Calculated properties

- LiYB$_4$H$_{16}$ (space group P$\bar{4}$2m), neutral $\mathrm{H_{i}}$, 44-atom cell: DFT-LDA (remark: doubtful) calculated max. energy gap near E$_F$ 2.099 eV
- CuBiHfS$_4$ (space group Imma), $\mathrm{Ta_{Hf}}$, 1 in 4: HSE06 hybrid DFT calculated max. energy gap near E$_F$ 0.300 eV, calculated gap between the highest occupied and lowest unoccupied levels 0.000 eV
- KTcO$_3$ (space group P2$_1$/m): HSE06 hybrid DFT calculated max. energy gap near E$_F$ 2.565 eV, calculated gap between the highest occupied and lowest unoccupied levels 2.565 eV
- Cd4Se3Te (space group P-4m2), neutral Te vacancy, 32-atom cell: HSE06 hybrid DFT (remark: doubtful) calculated max. energy gap near E$_F$ 1.597 eV, calculated gap between the highest occupied and lowest unoccupied levels 1.597 eV
- AgHg$_2$AlSe$_4$ (space group I$\bar{4}$2m): GW (G0W0 from r2SCAN) calculated max. energy gap near E$_F$ 0.562 eV, calculated gap between the highest occupied and lowest unoccupied levels 0.562 eV
- Hf$_3$ZrS$_6$Se$_2$ (space group P3m1), neutral $\mathrm{Zr_{Hf}}$ (site 3 of 3), 36-atom cell: HSE06+D3(BJ) calculated max. energy gap near E$_F$ 1.204 eV, calculated gap between the highest occupied and lowest unoccupied levels 1.204 eV
- MgCd$_2$ZnS$_4$ (space group R3m), neutral $\mathrm{Va_{S}}$ (next to 3 Mg and 1 Zn), 32-atom cell: r2SCAN meta-GGA calculated max. energy gap near E$_F$ 1.695 eV, calculated gap between the highest occupied and lowest unoccupied levels 1.695 eV
- MgHgS$_2$ (space group I$\bar{4}$2d), neutral $\mathrm{S_{i}}$, 40-atom cell: HSE06 hybrid DFT calculated max. energy gap near E$_F$ 1.939 eV, calculated gap between the highest occupied and lowest unoccupied levels 1.939 eV
- chalcopyrite MgSiAs$_2$ (space group I$\bar{4}$2d): DFT-LDA calculated max. energy gap near E$_F$ 1.116 eV, calculated gap between the highest occupied and lowest unoccupied levels 1.116 eV [experimental value: optical gap 1.83 eV (at an unstated temperature)]
- SiC (space group P3m1): PBEsol+D3(BJ) calculated max. energy gap near E$_F$ 1.665 eV, calculated gap between the highest occupied and lowest unoccupied levels 1.665 eV [experimental value: SiC (6H, P63mc): band gap 2.86 eV (298 K, indirect)]
- MgZn$_6$O$_7$ (space group R3m), neutral $\mathrm{Va_{Zn}}$ (site 3 of 6), 42-atom cell: PBE0 (remark: doubtful: the run may have ended in a false, metastable or unconverged electronic or spin state) calculated max. energy gap near E$_F$ 1.107 eV
- MgSc$_2$SnO$_6$ (space group R3): r2SCAN+D3(BJ) calculated max. energy gap near E$_F$ 4.625 eV, calculated gap between the highest occupied and lowest unoccupied levels 4.625 eV